Li2SbNbO6 [R-3] (+2% uniaxial strain along [11-20], other dimensions held) was studied in HSE06@PBE, where its calculated direct band gap equals 5.078 eV.
Within rev-vdW-DF2, As$_{2}$SiWO$_{8}$ [Pm, no. 6] is found to have a calculated direct band gap of 2.155 eV.
rutile stannic oxide (biaxially strained by +2% in the (110) plane, cell otherwise fixed) was studied in HSEsol, where its calculated direct band gap equals 2.258 eV. As measured, unstrained SnO2 (rutile, P42/mnm) has a band gap of 3.7 eV.
Na$_{6}$AsPSe$_{8}$ [P-4, no. 81] (biaxially strained by +1.5% in the (001) plane, cell otherwise fixed) was studied in DFT-PBEsol, where its calculated direct band gap equals 0.647 eV.
Within HSE06@PBE, Si$_{2}$GeO$_{6}$ [C222, no. 21] ((001) plane strained biaxially by -1%) is found to have a calculated direct band gap of 6.696 eV.
ordered Mg$_{0.5}$Zn$_{0.5}$O [P4/mmm, no. 123] ((001) plane strained biaxially by +1.5%) was studied in GW (G0W0@PBE), where its calculated direct band gap equals 4.383 eV. In experiments on Mg0.5Zn0.5O (alloy, P63mc), the band gap is 4.5 eV (film).
ordered Ba$_{0.5}$Sr$_{0.5}$TiO$_{3}$ [Fm-3m, no. 225] (-3% [111] uniaxial strain) was studied in mBJ, where its calculated direct band gap equals 2.678 eV. Experiment gives Ba0.5Sr0.5TiO3 (alloy, Pm-3m) a smallest direct gap of 3.96 eV (film, optical transmittance).
Within DFT-PBE, hexagonal zinc(II) selenide is found to have a calculated direct band gap of 1.182 eV. When ZnSe (P63mc) is measured, the band gap is 2.8 eV (wurtzite, 0 K, direct).
Within DFT (LDA), ScSbSe2Te [R3m] is found to have a calculated direct band gap of 0.615 eV.
Within DFT-r2SCAN, ordered Mg$_{0.375}$Cd$_{0.375}$Zn$_{0.25}$O [Pmm2, no. 25] ((001) plane strained biaxially by -1.5%) is found to have a calculated direct band gap of 1.663 eV.
AlB$_{3}$N$_{4}$ [Amm2, no. 38] (at 0.5 gigapascals) was studied in DFT (LDA), where its calculated direct band gap equals 2.569 eV.
Within DFT-PBEsol, ilmenite-type LN is found to have a calculated direct band gap of 3.957 eV. When LiNbO3 (R3c) is measured, the smallest direct gap is 4.0 eV (single crystal, 298 K, direct transition).
the lithium silver oxide LiAg$_{3}$O$_{2}$ [Ibam, no. 72] ((001) plane strained biaxially by +2.25%) was studied in PBE+D3(BJ), where its calculated direct band gap equals 0.714 eV.
Within HSE06@PBE, pyrite-type CdSe$_{2}$ [Pa-3, no. 205] is found to have a calculated direct band gap of 1.722 eV.
the hafnium tin sulfide HfSnS$_{4}$ [P3m1, no. 156] ((0001) plane strained biaxially by -2%) was studied in DFT-r2SCAN, where its calculated direct band gap equals 1.927 eV.
Sn3SiO8 [Cmmm] (at 20 GPa) was studied in DFT-HSE06, where its calculated direct band gap equals 3.840 eV.
Within DFT-r2SCAN, ordered RbCl$_{0.75}$Br$_{0.25}$ [Pmmm, no. 47] (at the lattice parameters of Cs$_{4}$Cl$_{3}$Br) is found to have a calculated direct band gap of 5.062 eV.
BN [P-6m2] (-1% uniaxial strain along [11-20]) was studied in DFT-r2SCAN, where its calculated direct band gap equals 5.157 eV. Measurements on BN (hexagonal layered, P63/mmc) find a smallest direct gap of 6.36 eV (film, 300 K, photocurrent excitation spectroscopy).
β-quartz silicon dioxide was studied in PBE0@PBE, where its calculated direct band gap equals 8.402 eV. Experiment gives SiO2 (P42/mnm) an optical gap of 8.75 eV (single crystal, 290 K, optical absorption threshold).
Within optB86b-vdW, ordered SnS$_{1.5}$Se$_{0.5}$ [Ima2, no. 46] ((001) plane strained biaxially by +1%) is found to have a calculated direct band gap of 0.705 eV.
Within GW (G0W0@PBE), ordered Ga$_{0.75}$Al$_{0.25}$N [Pm, no. 6] is found to have a calculated direct band gap of 3.682 eV. As measured, Ga0.75Al0.25N (alloy, P63mc) has a band gap of 3.95 eV (film, 106 nm, 300 K, spectroscopic ellipsometry).
ordered In$_{0.5}$Sc$_{0.5}$N [C2/m, no. 12] was studied in DFT-PBEsol, where its calculated direct band gap equals 1.450 eV.
Within DFT-PBE, ordered In$_{0.5}$Al$_{0.5}$P$_{0.5}$As$_{0.5}$ [Pmm2, no. 25] (-2% [100] uniaxial strain) is found to have a calculated direct band gap of 1.010 eV.
A sheet of ordered W$_{0.5}$Mo$_{0.5}$S$_{2}$ (uniaxial ΔL/L$_{0}$ = +2% along the in-plane direction orthogonal to a shortest lattice vector) was studied in MS2, where its calculated direct band gap equals 1.627 eV.